Simulation summary

L12 TaCo₃ (Pm3̄m), (111) slab, 4.1 Å thin film | EAM (force field) | surface energy: 2.02 J/m²
Ti₂P (P31m) | LAK (remark: doubtful) | electronic density of states near the Fermi level (within about 0.4 eV): 0.665 states/eV per atom
indium trifluoride (R3̄c), Sn at the In position (Sn_In), 1-in-8 replacement | r2SCAN (remark: doubtful) | M_tot per cell: 0.476 Bohr magnetons | maximum local spin moment: 0.189 Bohr magnetons
CuPd2PAs (Pmm2) | PBEsol | Pd–neighbour distance averaged over the 6 closest atoms: 2.529 Å
Sn₃PtS₇Se (R3m), neutral Pt-on-Sn antisite (Pt_Sn), calculated in a cell of 24 atoms | r2SCAN | average outward displacement of the defect's nearest neighbors: -0.167 Å | max. displacement of host atoms: 0.171 Å
LiAuSn (P6₃/mmc), (101̄0) slab, 8.2 Å thin film | PBE | vacuum work function: 4.53 eV
B11 ZrAg (P4/nmm), (001) slab, 13.1 Å thin film | LDA | vacuum work function: 4.17 eV
B1 iron monoxide | PBE | a: 4.309 Å | calculated density: 5.963 g/cm³ | average nearest-neighbor distance: 2.155 Å | Fe–neighbour distance averaged over the 6 closest atoms: 2.155 Å; vs observed: a = 4.332 Å (face-centred cubic), density = 5.7 g/cm³ (wüstite, NaCl type, iron-deficient Fe1-xO)
rutile manganese(IV) oxide | PBE (remark: not the ground state) | V/N: 9.5 Å³/atom; vs observed: volume = 9.24 Å³/atom (diffraction)
AlGaO₃ (R3̄) | GW (G0W0 from PBE) | calculated energy gap: 6.35 eV; vs observed: AlGaO3 (alloy, R-3c): band gap = 6.45 eV (film, XPS energy-loss onset)
NdCo₂Ge₂ (I4/mmm), (101) slab, 7.3 Å thin film | PBEsol (remark: not the ground state) | electronic density of states near the Fermi level (within about 0.2 eV): 1.800 states/eV per atom | spin polarization near EF: 48.13 % | maximum local spin moment: 3.143 Bohr magnetons
alpha-anhydrous cadmium sulfate (Pmn2₁), Ag at the Cd position (Ag_Cd), 1-in-4 replacement | PBE | a: 6.589 Å | unit cell dimension b: 4.874 Å | c lattice constant: 4.899 Å | average distance from the dopant site to its 6 nearest neighbors: 2.425 Å | atomic volume change ΔΩ/Ω0: 0.304 %
In3Al2N5 (R3m), Sn substituting for In (site 2 of 3), 1 in 12 | AM05 (remark: doubtful: it includes the strain energy of another functional's geometry) | substitutional energy: 0.55 eV
FePd (R-3m), (11-20) surface, 6.8 Å film | EAM (force field) | surface energy: 1.82 J/m²
perovskite cadmium metastannate, (001) slab, 8.3 Å thin film | PET-MAD-S 1.6 (machine-learned potential) | surface energy: 1.37 J/m²
TaNbO₅ (P2/m), N at the O position (N_O) (site 6 of 6), 10% N-doped | PBE (remark: doubtful: the moment doesn't fit the electron count, so bands are partly filled on this k-mesh) | calculated max. energy gap near EF: 0.827 eV | calculated energy separation between the highest filled and lowest empty states: 0.000 eV
Au₂AgSn (P6̄m2) | optB88-vdW (remark: doubtful: it includes the strain energy of another functional's geometry) | formation enthalpy: 0.03 eV per atom
ordered Ba₀.₅Sr₀.₅F₂ (P4/nmm), (100) slab, 6.3 Å thin film | PBEsol | ionization potential: 6.17 eV
SrZnO2 (Pnma), (001) surface, 5.6 Å film | vdW-DF-C09 | ionization potential: 5.16 eV
ordered Sn₀.₇₅Ge₀.₂₅O₂ (Cmmm), neutral O vacancy (V_O) (site 1 of 3), 48-atom supercell, referenced to the pure elements | r2SCAN | E_f: 4.48 eV
Hf₂N₂O (C2/m) | PBEsol | minimum atomic pair distance r_min: 2.046 Å
Ni2Si (Pnma), (100) surface, 9.8 Å film | revPBE | electronic density of states near the Fermi level (within about 0.2 eV): 0.488 states/eV per atom
TaWS₂Se₂ (P3m1), neutral Ta-on-W antisite (Ta_W), calculated in a cell of 24 atoms | PBE+D3(BJ) | average outward displacement of the defect's nearest neighbors: 0.025 Å | max. displacement of host atoms: 0.036 Å
MgZr₃ (Pm3̄m), (111) slab, 7.7 Å thin film | PBEsol | vacuum work function: 4.13 eV
C54 TiSi2 (Fddd) | PBE | a: 4.808 Å | unit cell dimension b: 8.271 Å | c lattice constant: 8.578 Å | calculated density: 4.051 g/cm³ | average nearest-neighbor distance: 2.545 Å | minimum atomic pair distance r_min: 2.537 Å; vs observed: a = 4.8, b = 8.27, c = 8.55 Å (quoted from Rosenkranz and Frommeyer, on the paper's own axes), density = 4.13 g/cm³ (orthorhombic, X-ray density)
In₄AlAs₂Sb₃ (Cm) | PET-MAD-S 1.6 (machine-learned potential) | Voigt–Reuss–Hill shear modulus: 23.17 GPa | polycrystalline Young's modulus (Hill): 60.06 GPa | Poisson's ratio from the Hill-averaged bulk and shear moduli: 0.296 | Vickers hardness predicted by an empirical model: 3.498 GPa | polycrystalline longitudinal elastic wave velocity vl: 3.864 km/s | polycrystalline shear wave velocity: 2.080 km/s
Sc₂Hf₅ZrN₂ (Amm2) | PET-OMat-S (machine-learned potential) | bulk modulus: 110 GPa
WMoSe₂Te₂ (P6̄m2), Sb at the Se position (Sb_Se), 25% Sb-doped | rev-vdW-DF2 | a: 3.423 Å | c lattice constant: 13.70 Å | average distance from the dopant site to its 3 nearest neighbors: 2.859 Å | atomic volume change ΔΩ/Ω0: 1.396 %
BaFe₂PAs (I4mm), (100) slab, 3.8 Å thin film | PBEsol | vacuum work function: 4.27 eV
Se2SiO6 (P21/c) | LDA | minimum atomic pair distance r_min: 1.712 Å
ordered In₀.₅Ga₀.₅N (Pmn2₁), (100) slab, 8.5 Å thin film | PBE | E_vac − E_CBM: 4.71 eV
Al₂InB₃Sb₃As₃ (Cm) | AM05 (remark: doubtful: it includes the strain energy of another functional's geometry) | E_mix (ref. Al₂InB₃Sb₆ and Al₂InB₃As₆, both Cm): 79.50 meV/atom